{"formula": "57R-SiC", "xc": "PBEsol", "enthalpy of formation [eV/atom]": -0.27, "observed": "SiC (β, cubic, F-43m): formation enthalpy -65 kJ/mol (298 K)"}
{"formula": "ordered GeS₀.₄Se₀.₆", "sg": "Immm, no. 71", "xc": "PBEsol", "a-axis length [angstrom]": 3.864, "lattice constant b [angstrom]": 5.474, "unit-cell edge length c [angstrom]": 19.33, "ρ_calc [g/cc]": 5.396, "mean nearest-neighbour (NN) spacing [angstrom]": 2.711, "shortest S–X distance (X in the first shell) [angstrom]": 2.676}
{"formula": "ordered GaSe₀.₅S₀.₅", "case": "nanosheet", "xc": "RPBE", "remark": "doubtful", "electron affinity χ [eV]": 4.01}
{"formula": "HfMoCN", "sg": "P-6", "case": "at 4 GPa", "xc": "MACE-MPA-0 (machine-learned potential)", "volume [A^3/atom]": 11.7}
{"formula": "zincblende AlAs", "xc": "GW (G0W0 from PBE)", "calculated Eg (direct) [eV]": 2.710, "observed": "smallest direct gap 3.14 eV (zincblende, 300 K, transmission)"}
{"formula": "ordered Zr₀.₇₅Ti₀.₂₅O₂", "sg": "I4̄2m, no. 121", "case": "+2% biaxial strain in the (001) plane", "xc": "PBE", "strain energy per atom [meV atom⁻¹]": 12.86, "average in-plane stress (σxx + σyy)/2 (tensile > 0) [GPa]": 8.873}
{"formula": "ordered CoGe₀.₆₂₅Si₀.₃₇₅", "sg": "R3, no. 146", "case": "at 6 GPa", "xc": "LAK", "volume [A^3/atom]": 11.4}
{"formula": "CuAgInSn", "sg": "P3m1, no. 156", "case": "+2% biaxial strain in the (10-10) plane", "xc": "LDA", "density of states within about 0.2 eV of the Fermi energy [states/eV per atom]": 0.369, "mean magnitude of the group velocity on the Fermi surface [10⁵ m/s]": 9.724, "strain energy per atom [meV atom⁻¹]": 5.537, "average in-plane stress (σxx + σyy)/2 (tensile > 0) [GPa]": 2.404}
{"formula": "In₃PSb₂", "sg": "I4/mmm, no. 139", "case": "+1.6% uniaxial strain along [100]", "xc": "r2SCAN+D3(BJ)", "calculated VBM–CBM gap [eV]": 0.00}
{"formula": "ordered In₀.₅Ga₀.₅Se", "case": "nanosheet", "xc": "PBE", "a-axis length [angstrom]": 3.943, "mean nearest-neighbour (NN) spacing [angstrom]": 2.592, "height difference Δz between the highest and lowest atoms [angstrom]": 5.123}
{"formula": "Cr₆AuGe₄", "sg": "R3̄m, no. 166", "xc": "PBE", "a-axis length [angstrom]": 5.221, "unit-cell edge length c [angstrom]": 19.41}
{"formula": "hexagonal LaBr₃", "case": "+2.4% biaxial strain in the (0001) plane, other dimensions held", "xc": "PBEsol", "strain energy per atom [meV atom⁻¹]": 5.678, "average in-plane stress (σxx + σyy)/2 (tensile > 0) [GPa]": 1.235}
{"formula": "LaY₄N₅", "sg": "R3̄m, no. 166", "xc": "HSEsol", "calculated VBM–CBM gap [eV]": 0.91}
{"formula": "chalcopyrite CdSnAs₂", "xc": "LDA", "B0 [GPa]": 59}
{"formula": "HfSnO₄", "sg": "P4/mmm, no. 123", "xc": "PBEsol", "ρ_calc [g/cc]": 9.261, "mean nearest-neighbour (NN) spacing [angstrom]": 2.187, "a-axis length [angstrom]": 3.578, "unit-cell edge length c [angstrom]": 5.059, "⟨d⟩ from the Sn site to its 8 NNs [angstrom]": 2.197}
{"formula": "Nb₃MoCN₃", "sg": "Pmm2, no. 25", "xc": "r2SCAN", "volume [A^3/atom]": 10.8}
{"formula": "In₃GaPSb₂As", "sg": "Pmm2, no. 25", "case": "-3% uniaxial strain along [001], other dimensions held", "xc": "PBEsol", "mean nearest-neighbour (NN) spacing [angstrom]": 2.553, "shortest Ga–X distance (X in the first shell) [angstrom]": 2.514, "maximum distance from Ga to its first-shell neighbors [angstrom]": 2.594}
{"formula": "Li₂Co₆Pd₂In₃", "sg": "P6₃/mmc, no. 194", "xc": "PBE", "volume [A^3/atom]": 14.9}
{"formula": "TaSiC₂", "sg": "R3m, no. 160", "xc": "PET-OMAD-S (machine-learned potential)", "B0 [GPa]": 205}
{"formula": "YGaSc₂Al₂N₆", "sg": "C2, no. 5", "case": "at 2 GPa", "xc": "PBEsol", "calculated VBM–CBM gap [eV]": 1.14}
{"formula": "TiVO₄", "sg": "P2₁/c, no. 14", "case": "-1% biaxial strain in the (001) plane", "xc": "LDA", "magnetic moment per atom [μ_B/atom]": 0.17}
{"formula": "Nb5Cu4Si4", "sg": "I4/m", "case": "+1% biaxial strain in the (001) plane", "xc": "MACE-MPA-0 (machine-learned potential)", "strain energy per atom [meV atom⁻¹]": 2.542, "average in-plane stress (σxx + σyy)/2 (tensile > 0) [GPa]": 2.768}
{"formula": "TaCo₂Sn", "sg": "Fm3̄m, no. 225", "xc": "r2SCAN", "remark": "doubtful: the cell is unstable against strain in DFT", "Hill shear modulus [GPa]": 95.31, "Young's modulus E in the Hill approximation [GPa]": 247.1, "C11 [GPa]": 300.1, "C12 [GPa]": 153.0, "C44 [GPa]": 113.3, "ν_VRH": 0.296}
{"formula": "HfTiS₂Se₂", "sg": "C2, no. 5", "xc": "PBEsol", "volume [A^3/atom]": 27.4}
{"formula": "TaHf₂VC₂", "sg": "Cm, no. 8", "xc": "PBE", "density of states within about 0.2 eV of the Fermi energy [states/eV per atom]": 0.653}
{"formula": "GaBNP", "sg": "P3m1, no. 156", "xc": "PBE", "volume [A^3/atom]": 12.0}
{"formula": "Bi2LuAlO6", "sg": "R3", "xc": "r2SCAN", "remark": "doubtful: it includes the strain energy of another functional's geometry", "enthalpy of formation [eV/atom]": -2.30}
{"formula": "K₃InCl₆", "sg": "Fm3̄m, no. 225", "case": "at 3 GPa", "xc": "r2SCAN", "volume [A^3/atom]": 28.5, "observed": "K3InCl6 (P21/c) at ambient pressure: volume 27.65 Å³/atom (295 K, diffraction)"}
{"formula": "HfTaNbC₃", "sg": "P3m1, no. 156", "case": "-1% uniaxial strain along [0001]", "xc": "PBE", "strain averaged over the two transverse directions [%]": 0.251}
{"formula": "BaCd₃Te₄", "sg": "Pm3̄m, no. 221", "xc": "PBE", "Hill shear modulus [GPa]": 11.75, "Young's modulus E in the Hill approximation [GPa]": 31.70, "C11 [GPa]": 62.43, "C12 [GPa]": 21.26, "C44 [GPa]": 7.93}
{"formula": "La2I3Br3", "sg": "P-6", "case": "-3% biaxial strain in the (11-20) plane, other dimensions held", "xc": "PBEsol", "electron effective mass m* [m_e]": 1.14}
{"formula": "HfZrP₂I₂", "case": "nanosheet", "xc": "PBEsol", "remark": "doubtful", "electron affinity χ [eV]": 4.76}